At the r2SCAN level, a neutral P-on-Ga antisite (site 1 of 4) in In3Ga4P7 (R3m) (42-atom cell, from the pure elements) shows an E_form of 2.98 eV.

According to BEEF-vdW, an atomically thin sheet of monoclinic TaMoSe₄ (Cm) (2L) has a theoretical band-gap energy of 0.00 eV.

According to optB88-vdW, the (11-20) surface of trigonal TiWN₂ (P3m1) (d_slab = 4.6 Å) (remark: doubtful: it includes the strain energy of another functional's geometry) has a surface energy σ of 1.56 J/m2.

At the LDA level, I at the S position in orthorhombic SiS₂ (1 of 24 replaced) (remark: doubtful: it includes the strain energy of another functional's geometry) shows a substitutional energy of 1.88 eV.

According to PBEsol, Ba at the Sr position in rhombohedral SrIrZn₂ (R3m) (1 of 8 replaced) has a substitutional energy of 0.05 eV.

According to r2SCAN, Bi at the Sb position in orthorhombic Zr₅Al₂Sb (Fmmm) (1 of 4 replaced) has a unit-cell parameter a of 10.40 Å, a unit-cell edge length b of 10.40 Å, a length of lattice vector c of 12.61 Å, an average distance from the dopant site to its 10 nearest neighbors of 3.083 Å and a volume change per atom of 0.517 %.

According to HSE06, the (110) surface of LiGaO2 (I-42d) (7.9 Å film) has a theoretical band-gap energy of 4.38 eV. In the lab, bulk LiGaO2 (Pna21) shows a band gap of 5.6 eV (powder, optical band gap).

According to r2SCAN+rVV10, 1T-PtSe2 (P-3m1) has a near-Fermi-level density of states (DOS, window half-width ≈ 0.4 eV) of 0.224 states/eV per atom.

According to PBEsol, the (110) surface of tetragonal Ti₂Pt₂InBi (I-42d) (d_slab = 4.4 Å) has a surface energy σ of 1.44 J/m2.

According to r2SCAN, the (11-20) surface of trigonal CaIn₂Ge₂ (P-3m1) (d_slab = 6.6 Å) has a surface energy σ of 0.75 J/m2.

At the PBEsol level, Ag4Al5 (P-1) (remark: without LO-TO splitting) shows an ω_max(Γ) of 311 cm^-1.

At the TM level, cubic ZnPb₃Si₂ (Pn-3m) shows an enthalpy of formation of 0.45 eV/atom.